Within PBE, As1 Bi1 O6 Pb2 (P4/mmm) is found to have a softest optical mode frequency at q = 0 (negative if unstable) of -308.6 1/cm. Sn5Ge3O8 (P4mm) (P4mm order with 33% unlike pairs) was studied in vdW-DF-cx (remark: doubtful: it includes the strain energy of another functional's geometry), where its formation energy per atom equals -1.27 eV per atom. B1 Ga1 In1 N3 (I4mm) was studied in SevenNet-0 (machine-learned potential) (remark: without LO-TO splitting), where its highest phonon wavenumber at q = 0 (without LO–TO splitting) equals 1142 1/cm. MgCd2ZnO4 (Pm) was studied in PBEsol, where its a-axis length equals 5.276 angstrom, its lattice parameter b equals 3.408 angstrom, its cell length c equals 6.130 angstrom, its density ρ equals 5.702 g/cc, its mean nearest-neighbour distance equals 2.023 angstrom and its β angle of the conventional unit cell equals 90.04 deg. Within PBEsol, Bi2 Hg3 (P3̄m1) is found to have a mean atomic volume of 29.2 Å³/atom. Within GFN1-xTB (tight binding), α-Si3N4 (P31c) (-1.2% uniaxial strain along [0001]) is found to have a mean atomic volume of 11.4 Å³/atom. In the lab, unstrained Si3N4 (P31c) shows a volume of 10.49 Å³/atom (diffraction). Within PBE, Au3 Be3 Hg1 Mn1 (R3) is found to have a density of states within about 0.4 eV of the Fermi energy of 0.304 states/eV per atom and a largest single-site spin moment (m_max) of 3.749 μ_B. Al3 As2 Sb1 (P3m1) was studied in PBE+SOC, where its orientationally averaged effective hole mass (harmonic average) equals 0.206 m_0. Within r2SCAN+D3(BJ), metatelluric acid (P2₁2₁2₁) (ε_biax = -1.5% in the (001) plane) is found to have a computed minimum direct band gap of 2.423 eV. Within PBE, L10 TiGa (P4/mmm) is found to have a softest optical mode frequency at q = 0 (negative if unstable) of 190.3 1/cm. ordered Mg₀.₅Zn₀.₅O (R3̄m) (under uniaxial strain of -3% in the [0001] direction, other dimensions fixed) was studied in PET-OMAD-S (machine-learned potential), where its energy difference ΔE with respect to the unstrained lattice equals 8.940 meV/atom and its uniaxial tensile stress (negative in compression) equals -10.04 GPa. Within TPSS, Ge2 O6 Sc1 Ta1 (Fm3̄m) (1.5 GPa) is found to have an average electron effective mass of 0.28 m_0.